First-principles data

PBEsol predicts that In4AlGaN4Sb2 (P1) (remark: without LO-TO splitting) has a highest zone-center phonon frequency of 698 cm⁻¹.
PBEsol gives γ-Mg2SiO4 (remark: without LO-TO splitting) a highest zone-center phonon frequency of 810 cm⁻¹. When it is measured, the highest zone-centre phonon is 837 cm⁻¹ (spinel, powder, micro-Raman).
r2SCAN+rVV10 gives Ti2SSe2Te (P3m1) (remark: without LO-TO splitting) a highest zone-center phonon frequency of 347 cm⁻¹.
LDA gives KRbH2F4 (I422) (at 8 GPa) (remark: without LO-TO splitting) a highest zone-center phonon frequency of 1852 cm⁻¹.
optPBE-vdW predicts that SrCaAu2 (Fm-3m) (remark: without LO-TO splitting) has a highest zone-center phonon frequency of 162 cm⁻¹.
PET-MAD-S 1.6 (machine-learned potential) gives GaAlO2 (R-3m) (-2.4% uniaxial strain along [1-100]) (remark: without LO-TO splitting) a highest zone-center phonon frequency of 789 cm⁻¹.
PBEsol predicts that MgCdZn3S5 (R3m) (+2% biaxial strain in the (0001) plane, other dimensions held) (remark: without LO-TO splitting) has a highest zone-center phonon frequency of 373 cm⁻¹.
PET-OMat-S (machine-learned potential) gives ScCu2Al3 (P6/mmm) (remark: without LO-TO splitting) a highest zone-center phonon frequency of 487 cm⁻¹.
PBEsol predicts that Ba2TiSnO6 (C2/m) (on the lattice of Ba2PbSnO6) (remark: without LO-TO splitting) has a highest zone-center phonon frequency of 614 cm⁻¹.
PET-OMAD-S (machine-learned potential) predicts that TiRu2Si (Fm-3m) (remark: without LO-TO splitting) has a highest zone-center phonon frequency of 303 cm⁻¹.
PBEsol predicts that CsCl-type NiAl (remark: without LO-TO splitting) has a highest zone-center phonon frequency of 304 cm⁻¹.
r²SCAN gives NaGaSe2 (I-42d) (remark: without LO-TO splitting) a highest zone-center phonon frequency of 255 cm⁻¹.